Calculations on monoclinic platinum nickel germanide (PtNi3Ge4) (Pm) (under uniaxial strain of +4.5% in the [010] direction) with MACE-MPA-0 (machine-learned potential) yield a volume of 14.7 Å³ per atom. With r2SCAN meta-GGA, we obtain for VMo2S4 (C2/m) a volume of 16.5 Å³ per atom. In the lab, VMo2S4 (C2/m) shows a volume of 16.03 Å³/atom (diffraction). With WC, we obtain for orthorhombic strontium stannate (Imma) (at 5 GPa) a volume of 13.1 Å³ per atom. When SrSnO3 (Pnma) at ambient pressure is measured, the volume is 13.13 Å³/atom (diffraction). With DFT (PBEsol), we obtain for trigonal Li2TeF6 (P312) a volume of 12.3 Å³ per atom.